{"formula": "La₂Rh₃AgSb₄", "sg": "P4̄m2", "xc": "r2SCAN", "interband ε2 (3 eV)": 11, "interband ε2 (5 eV)": 7.8}
{"formula": "C₄H₂O₃", "sg": "P2₁2₁2₁", "xc": "r2SCAN+rVV10", "distance to the next valence band [eV]": 0.00}
{"formula": "Gd₆BiO₁₂", "sg": "R3̄", "xc": "r2SCAN", "log moment slope with log volume": 0.07, "hydrostatic bulk modulus [GPa]": 147}
{"formula": "HfNiGa2", "sg": "Cmcm", "xc": "r2SCAN", "states at the Fermi level [per eV per atom]": 0.45}
{"formula": "ErAcPdSe₃", "sg": "P2₁/m", "xc": "r2SCAN+rVV10 shifted to the HSE06 gap", "remark": "4f levels left out", "calculated onset above band gap [eV]": 0.68, "onset of direct absorption at 10 per μm [eV]": 2.52, "direct absorption at 589 nm [per μm]": 6.7, "efficiency of an ideal solar cell 0.5 μm thick by direct absorption [%]": 15.4}
{"formula": "YRhIr₂B₂", "sg": "Cmmm", "xc": "r2SCAN", "reflectance (450 nm) [%]": 48, "reflectance (550 nm) [%]": 54, "reflectance (633 nm) [%]": 58, "reflectance (650 nm) [%]": 59}
{"formula": "CuGa₂O(SeO₃)₃", "sg": "Pmna", "xc": "r2SCAN+U", "volume [Å³/atom]": 13.2, "experimental value": "volume = 13.09 Å³/atom (173 K, diffraction)"}
{"formula": "W₂Te₃Se", "sg": "Pm", "xc": "r2SCAN+rVV10", "elastic constant (C11) [GPa]": 181, "elastic constant (C12) [GPa]": 50.6, "elastic constant (C13) [GPa]": 15.2, "elastic constant (C22) [GPa]": 131, "elastic constant (C23) [GPa]": 13.9, "elastic constant (C33) [GPa]": 29.3}
{"formula": "Pt₃Cu₃In₂", "sg": "Pmmm", "xc": "r2SCAN", "mean Bader charge (Pt) [e]": -0.74, "mean Bader charge (Cu) [e]": 0.17, "mean Bader charge (In) [e]": 0.84}
{"formula": "Pd₂₁Ge₈", "sg": "I4₁/a", "xc": "r2SCAN", "remark": "metallic, and in good metals electrons carry most of the heat", "bulk over shear modulus": 5.06, "longitudinal sound speed [km/s]": 4.45, "transverse sound speed [km/s]": 1.76, "mean sound speed [km/s]": 2.00, "Debye temperature [K]": 241, "minimum lattice thermal conductivity [W/(m K)]": 0.73}
{"formula": "half-Heusler ScNiSb", "xc": "r2SCAN", "energy above hull [meV/atom]": 0.0, "cohesive energy [eV/atom]": 4.73, "density [g/cm³]": 6.67, "formation energy with spin-orbit coupling [eV/atom]": -0.983}
{"formula": "MgTi₂Si₄O₁₂", "sg": "P1", "xc": "HSE06", "sizes of the largest moments within atomic spheres (Ti) [μB]": 0.71}
{"formula": "C4H14Cl2N2OV", "sg": "C2/c", "xc": "r2SCAN+rVV10", "mean Bader basin volume (N) [Å³]": 10.0, "mean Bader basin volume (H) [Å³]": 6.3, "mean Bader basin volume (V) [Å³]": 8.8, "mean Bader basin volume (C) [Å³]": 9.3, "mean Bader basin volume (O) [Å³]": 16.2, "mean Bader basin volume (Cl) [Å³]": 30.9}
{"formula": "AlSbSe₄", "sg": "C2/m", "xc": "r2SCAN+rVV10", "reflectance (450 nm) [%]": 30, "reflectance (550 nm) [%]": 28, "reflectance (633 nm) [%]": 27, "reflectance (650 nm) [%]": 26}
{"formula": "Mg₂PtGa₃", "sg": "P6₃/mmc", "xc": "r2SCAN", "interband ε2 (3 eV)": 17, "interband ε2 (5 eV)": 7.0}
{"formula": "Sc₅Co₄Ni", "sg": "P4/mmm", "xc": "r2SCAN + SOC", "spin magnetisation [T]": 0.09}
{"formula": "KHgI₃·H₂O", "sg": "Pna2₁", "xc": "r2SCAN+rVV10", "electron mass (along a) [m_e]": 0.32, "electron mass (along c) [m_e]": 0.34, "electron mass (along b) [m_e]": 0.37}
{"formula": "Sc₃BC₃", "sg": "Cmcm", "xc": "r2SCAN", "mean Bader charge (Sc) [e]": 1.76, "mean Bader charge (B) [e]": 1.69, "mean Bader charge (C) [e]": -2.32}
{"formula": "Ag₂PbFeF₈", "sg": "P2/m", "xc": "r2SCAN+U", "nearest neighbours (Fe–F) [Å]": 1.94, "nearest neighbours (Ag–F) [Å]": 2.24, "nearest neighbours (Pb–F) [Å]": 2.45}
{"formula": "ScMgGa2", "sg": "Cmcm", "xc": "r2SCAN", "nearest neighbours (Ga–Ga) [Å]": 2.51, "nearest neighbours (Mg–Ga) [Å]": 2.80, "nearest neighbours (Sc–Ga) [Å]": 2.88}
{"formula": "La₄Co₂Rh", "sg": "I4̄2d", "xc": "r2SCAN", "nearest neighbours (La–Co) [Å]": 2.69, "nearest neighbours (La–Rh) [Å]": 2.83}
{"formula": "LiNpSeS", "sg": "R3m", "xc": "r2SCAN", "magnetisation [T]": 0.50}
{"formula": "Zn₂PbAs₂", "sg": "P3̄m1", "xc": "r2SCAN", "mean Bader charge (Zn) [e]": 0.58, "mean Bader charge (Pb) [e]": 0.79, "mean Bader charge (As) [e]": -0.97}
{"formula": "CaCo₆P₄", "sg": "P6̄m2", "xc": "r2SCAN", "elastic constant (C11) [GPa]": 341, "elastic constant (C12) [GPa]": 94.7, "elastic constant (C13) [GPa]": 131, "elastic constant (C33) [GPa]": 319, "elastic constant (C44) [GPa]": 98.7}
{"formula": "RhGaAl", "sg": "I4mm", "xc": "r2SCAN", "plasma frequency [eV]": 4.81, "rms Fermi velocity [×10⁵ m/s]": 6.64, "resistivity times mean free path [×10⁻¹⁶ Ω m²]": 14.3, "lowest plasma frequency [eV]": 4.35, "highest plasma frequency [eV]": 5.03, "resistivity times mean free path along best axis [×10⁻¹⁶ Ω m²]": 13.4}
{"formula": "SrCaBi2", "sg": "P4/mmm", "xc": "r2SCAN+rVV10", "plasma frequency [eV]": 6.16, "rms Fermi velocity [×10⁵ m/s]": 11.7, "resistivity times mean free path [×10⁻¹⁶ Ω m²]": 15.5, "lowest plasma frequency [eV]": 1.92, "highest plasma frequency [eV]": 7.42, "resistivity times mean free path along best axis [×10⁻¹⁶ Ω m²]": 10.8}
{"formula": "CoBe₃", "sg": "I4/mmm", "xc": "r2SCAN", "field gradient Vzz (Co) [×10²¹ V/m²]": -9.26, "field gradient's asymmetry (Co)": 0.00, "quadrupole coupling size (Co) [MHz]": 94.0, "highest NQR line (Co) [MHz]": 20.2}
{"formula": "LiCuThS₃", "sg": "Cmcm", "xc": "r2SCAN", "electron mass (along a) [m_e]": 0.92, "electron mass (along b) [m_e]": 1.3, "electron mass (along c) [m_e]": 3.0}
{"formula": "Mg8Ru", "sg": "I4/mmm", "xc": "r2SCAN", "shear modulus [GPa]": 33.4, "Young's modulus [GPa]": 81.3, "Poisson ratio": 0.22, "density [g/cm³]": 2.70, "hydrostatic bulk modulus [GPa]": 46.7, "universal anisotropy index": 2.3}
{"formula": "Co3Mn2Cr3O16", "sg": "Cm", "xc": "r2SCAN+U", "energy above hull [meV/atom]": 175, "density [g/cm³]": 4.83}
{"formula": "Ni₃AuAl₂", "sg": "P4/mmm", "xc": "r2SCAN", "width of hyperbolic range [eV]": 0.00, "mean interband ε2 from 800 to 2500 nm": 30}
{"formula": "Zn₂Sn₂As₃N", "sg": "C2", "xc": "r2SCAN", "reflectance (450 nm) [%]": 34, "reflectance (550 nm) [%]": 37, "reflectance (633 nm) [%]": 38, "reflectance (650 nm) [%]": 39}